Simulation summary

According to PBEsol, a neutral O vacancy (V_O) (site 3 of 3) in Sr2HfO4 (space group P4_2/ncm) (28-atom cell, μ_i = μ_i(pure element)) has a formation energy E_f of 6.79 eV.
Measurements on Ag2O (Pn-3m) find a volume of 17.50 Å³/atom (diffraction). According to LDA, cuprite-type Ag2O (space group Pn-3m) has a cell volume per atom of 16.6 Å3/atom.
At the PBE level, a neutral C vacancy (V_C) in ZrTaC2 (space group R-3m) (28-atom cell, μ_i = μ_i(pure element)) shows a formation energy E_f of 0.74 eV.
According to r2SCAN, a (001)-oriented tetragonal BaO2 surface (t_film = 16.9 Å) has a CBM depth below vacuum of 1.83 eV.
According to r²SCAN+SOC, a (10-10)-oriented Hf2CN surface (space group P-3m1) (t_film = 11.0 Å) has an E_vac − E_F of 3.45 eV.
At the PBE level, ordered Hf0.5Zr0.5Si2 (space group Amm2) shows a formation energy from the elements of -0.61 eV per atom.
According to LAK, a (110)-oriented NaC surface (space group I4_1/acd) (t_film = 7.1 Å) has a valence band maximum below the vacuum level of 5.23 eV.
According to MACE-MPA-0+D3(BJ) (machine-learned potential), Pb2HfSnO6 (space group P4mm) has a cell volume per atom of 14.1 Å3/atom.
At the HSE06 level, MgZnSi2N4 (space group Pc) shows a calculated largest E_g near the Fermi energy of 4.989 eV and a calculated energy gap between occupied and unoccupied states of 4.989 eV.
According to HSE06@PBE, HfZrGe2O8 (space group I-4) has a calculated largest E_g near the Fermi energy of 5.892 eV and a calculated energy gap between occupied and unoccupied states of 5.892 eV.
According to PBEsol, Al at the Mg position (Al_Mg) (next to 1 S and 3 Se) in Mg3SSe2 (space group Imm2) (site fraction 1/15) has a substitutional energy of 2.02 eV.
According to LDA, a (0001)-oriented α-quartz GeO2 surface (t_film = 5.6 Å) (remark: doubtful) has an average nearest-neighbor distance of 1.694 angstrom, a z_max − z_min of the slab's atomic positions of 4.495 angstrom and a shortest interatomic distance d_min of 1.629 angstrom.
According to PBEsol, the (11-20) surface of θ-TaN (space group P-6m2) (4.4 Å film) has a surface energy of 3.52 J m⁻².
At the r2SCAN level, a neutral Ru-on-Ir antisite (site 2 of 2) in TiRuIr2O8 (space group Pmmm) (24-atom cell, from the pure elements) (remark: doubtful: it includes the strain energy of another functional's geometry) shows a formation energy E_f of -0.99 eV.
At the PBEsol level, a (100)-oriented RuNi3 surface (space group Pmmn) (t_film = 8.2 Å) shows an E_vac − E_F of 5.25 eV.
According to rSCAN, a (010)-oriented ordered AlP0.75As0.25 surface (space group Cm) (t_film = 3.9 Å) has a CBM depth below vacuum of 3.77 eV.
According to WC, NiPdMn2 (space group I4/mmm) (remark: not the ground state; doubtful: it includes the strain energy of another functional's geometry) has a mixing energy relative to NiMn and PdMn in the Pm-3m structure of 50.56 meV/atom.
According to PET-MAD-S 1.6 (machine-learned potential), Hf2ZrTaSe8 (space group C2/m) (remark: doubtful: it includes the strain energy of another functional's geometry) has a formation energy from the elements of -1.36 eV per atom.
According to PBE, F at the O position (F_O) (site 2 of 3) in MnAlO3 (space group P-1) (site fraction 1/18) has a total spin moment m_s of the cell of 1 μB and a largest local magnetic moment (spin contribution) of 3.788 μB.
At the PBEsol level, a (010)-oriented In2GaAs3 surface (space group Cc) (t_film = 6.3 Å) shows a surface energy of 0.62 J m⁻².
According to MACE-MPA-0 (machine-learned potential), a neutral Se vacancy (V_Se) (site 1 of 2) in In4TeSe2S (space group P3m1) (32-atom cell, μ_i = μ_i(pure element)) (remark: doubtful: it includes the strain energy of another functional's geometry) has a formation energy E_f of 2.14 eV.
At the r²SCAN+SOC level, a film with its surfaces parallel to the (110) planes of PdAu (approximately 10 Å thick, {100} in cubic notation) shows an E_vac − E_F of 5.34 eV.
According to PBE+D3(BJ), a neutral Se vacancy (V_Se) (site 1 of 4) in Nb3MoS4Se4 (space group Pm) (simulation box of 24 atoms) (remark: doubtful) has a density of states within about 0.4 eV of the Fermi energy of 0.558 states/eV per atom.
At the PBEsol level, Ti4CN3 (space group P4/mmm) shows a lattice constant a of 2.988 angstrom, a c lattice constant of 8.462 angstrom, a mass density of 5.394 g/cm^3, an average nearest-neighbor distance of 2.104 angstrom and a shortest interatomic distance d_min of 2.100 angstrom.
According to r2SCAN, a (010)-oriented orthorhombic PdGe surface (t_film = 7.1 Å) has an E_vac − E_F of 4.57 eV.
According to PBE+D3(BJ), a two-dimensional structure of HfSnS4 (space group C2/m) (3 layers thick) has a CBM depth below vacuum of 6.28 eV.
According to r2SCAN, a (11-20)-oriented Si3Ge2Sn surface (space group P3m1) (slab thickness 4.0 Å, H-passivated) has a valence band maximum below the vacuum level of 5.15 eV.
At the LDA level, a (100)-oriented Fe4Co surface (space group C2/m) (t_film = 3.5 Å) (remark: doubtful: it includes the strain energy of another functional's geometry) shows a surface energy of 3.99 J m⁻².
According to PBE0@PBE, a (101)-oriented ordered Ca2Si0.5Ge0.5 surface (space group P4/mmm) (t_film = 8.2 Å) has a calculated band gap of 1.92 eV.
At the PBE level, a (11-20)-oriented Ga2AlAs2Sb surface (space group P3m1) (t_film = 6.3 Å) shows a calculated E_g^dir of 0.410 eV.
At the r2SCAN level, a neutral N interstitial in RuPt (space group P-6m2) (36-atom cell) shows a density of states within about 0.4 eV of the Fermi energy of 1.233 states/eV per atom.
According to r²SCAN+rVV10, a (100)-oriented Li3PS4 surface (space group I-42m) (t_film = 13.9 Å) has a CBM depth below vacuum of 3.51 eV.